DFT results

lutetium trifluoride [P3̄m1, No. 164], -2.4% axial strain in the [0001] direction by PBE+D3 (remark: doubtful; without LO-TO splitting) -> highest optical phonon frequency at Γ 506 cm⁻¹; vs observed: unstrained LuF3 (Pnma): highest zone-centre phonon 528 cm⁻¹ (295 K, polarized Raman)
rutile ZnF2 [P42/mnm], +2.4% biaxial strain in the (001) plane by PET-OMAD-S (machine-learned potential) (remark: without LO-TO splitting) -> highest optical phonon frequency at Γ 478 cm⁻¹; vs observed: unstrained ZnF2 (rutile, P42/mnm): highest zone-centre phonon 522 cm⁻¹ (single crystal, B2g, Raman)
Ba₂AsNbO₆ [P4/mmm, No. 123] by MACE-MPA-0 (machine-learned potential) (remark: without LO-TO splitting) -> highest optical phonon frequency at Γ 608 cm⁻¹
SnSi₃ [R3̄m, No. 166], keeping the GeSi₃ lattice by PET-OMAD-S (machine-learned potential) (remark: without LO-TO splitting) -> highest optical phonon frequency at Γ 559 cm⁻¹
delafossite copper indium oxide [R3̄m, No. 166], (101̄0) in-plane biaxial strain of -0.5% by DFT-PBEsol (remark: without LO-TO splitting) -> highest optical phonon frequency at Γ 664 cm⁻¹; vs observed: unstrained CuInO2 (3-layer polytype, R-3m): highest zone-centre phonon 678 cm⁻¹ (powder, Raman)
CdZnO₂ [R3m, No. 160] by DFT-PBEsol (remark: without LO-TO splitting) -> highest optical phonon frequency at Γ 540 cm⁻¹
GeSi7 [Cm] by DFT (r2SCAN) (remark: without LO-TO splitting) -> highest optical phonon frequency at Γ 510 cm⁻¹
Heusler FeCo₂In, at p = 3 GPa by DFT-PBEsol (remark: without LO-TO splitting) -> highest optical phonon frequency at Γ 253 cm⁻¹
GaAlSb₂ [Pmc2₁, No. 26], under +5.4% shear between [100] and [010] by DFT-PBE (remark: without LO-TO splitting) -> highest optical phonon frequency at Γ 309 cm⁻¹
Ta2N2PBr [Pc] by PET-OMAD-S (machine-learned potential) (remark: without LO-TO splitting) -> highest optical phonon frequency at Γ 752 cm⁻¹
MgCdS2 [R-3m], at 12 GPa by DFT-PBE (remark: without LO-TO splitting) -> highest optical phonon frequency at Γ 322 cm⁻¹
BaHfSiCl [R3m, No. 160] by PET-MAD-S 1.6 (machine-learned potential) (remark: without LO-TO splitting) -> highest optical phonon frequency at Γ 301 cm⁻¹
YAl₂N₃ [Cmcm, No. 63] by MACE-MPA-0 (machine-learned potential) (remark: without LO-TO splitting) -> highest optical phonon frequency at Γ 726 cm⁻¹
L12 Ni3Ge [Pm-3m], at 8 GPa by DFT-PBE (remark: without LO-TO splitting) -> highest optical phonon frequency at Γ 304 cm⁻¹
Rb₂PdC₂ [P3̄m1, No. 164] by DFT-PBEsol (remark: without LO-TO splitting) -> highest optical phonon frequency at Γ 1825 cm⁻¹; vs observed: highest zone-centre phonon 1842 cm⁻¹ (powder, Raman)
ZnPbZr2S6 [Pmm2] by PET-MAD-S 1.6 (machine-learned potential) (remark: without LO-TO splitting) -> highest optical phonon frequency at Γ 419 cm⁻¹
ScGaN₂ [P4/mmm, No. 123] by DFT (LDA) (remark: without LO-TO splitting) -> highest optical phonon frequency at Γ 570 cm⁻¹
BeHg₂ [Amm2, No. 38] by PET-MAD-S 1.6 (machine-learned potential) (remark: without LO-TO splitting) -> highest optical phonon frequency at Γ 404 cm⁻¹
cubic zinc(II) selenide, (001) in-plane biaxial strain of -3% by MACE-MPA-0 (machine-learned potential) (remark: without LO-TO splitting) -> highest optical phonon frequency at Γ 205 cm⁻¹; vs observed: unstrained ZnSe (zinc blende, F-43m): highest zone-centre phonon 205 cm⁻¹ (powder, 300 K, Raman scattering)
MnGa [P4/mmm, No. 123], keeping the TiGa lattice by PET-OMat-S (machine-learned potential) (remark: without LO-TO splitting) -> highest optical phonon frequency at Γ 186 cm⁻¹
SnBiSbTe₄, nanosheet by DFT-PBEsol (remark: without LO-TO splitting) -> highest optical phonon frequency at Γ 166 cm⁻¹
anatase-type ZrO2 [I41/amd] by DFT (LDA) (remark: without LO-TO splitting) -> highest optical phonon frequency at Γ 637 cm⁻¹; vs observed: ZrO2 (monoclinic, P21/c): highest zone-centre phonon 753 cm⁻¹ (powder, Raman spectroscopy)
Sr₃SiSe [P3m1, No. 156], at p = 1 GPa by DFT-PBE (remark: without LO-TO splitting) -> highest optical phonon frequency at Γ 267 cm⁻¹
BaHg3 [Pm-3m] by DFT-PBEsol (remark: without LO-TO splitting) -> highest optical phonon frequency at Γ 91 cm⁻¹
rock-salt HfN [Fm-3m] by DFT-PBEsol (remark: without LO-TO splitting) -> highest optical phonon frequency at Γ 511 cm⁻¹
Au₃Cd [Pm3̄m, No. 221], at p = 6 GPa by vdW-DF-C09 (remark: without LO-TO splitting) -> highest optical phonon frequency at Γ 181 cm⁻¹
tetragonal bismuth oxide bromide [P4/nmm, No. 129], -0.75% axial strain in the [100] direction by r²SCAN+D3(BJ) (remark: without LO-TO splitting) -> highest optical phonon frequency at Γ 476 cm⁻¹
CdHgSSe [P3m1] by Stillinger-Weber (force field) (remark: without LO-TO splitting) -> highest optical phonon frequency at Γ 357 cm⁻¹
Zr₂Rh₄AlSb [R3̄m, No. 166] by MACE-MPA-0 (machine-learned potential) (remark: without LO-TO splitting) -> highest optical phonon frequency at Γ 338 cm⁻¹
β-Si3N4 [P63/m], +0.75% uniaxial strain along [0001] by DFT-PBE (remark: without LO-TO splitting) -> highest optical phonon frequency at Γ 1021 cm⁻¹; vs observed: unstrained Si3N4 (beta, P63/m): highest zone-centre phonon 1045 cm⁻¹ (ceramic, 300 K, micro-Raman)
HfSn₂GeO₈ [Cm, No. 8] by SevenNet-0 (machine-learned potential) (remark: without LO-TO splitting) -> highest optical phonon frequency at Γ 765 cm⁻¹
LuYAl₂O₆ [R32, No. 155] by MACE-MPA-0 (machine-learned potential) (remark: without LO-TO splitting) -> highest optical phonon frequency at Γ 754 cm⁻¹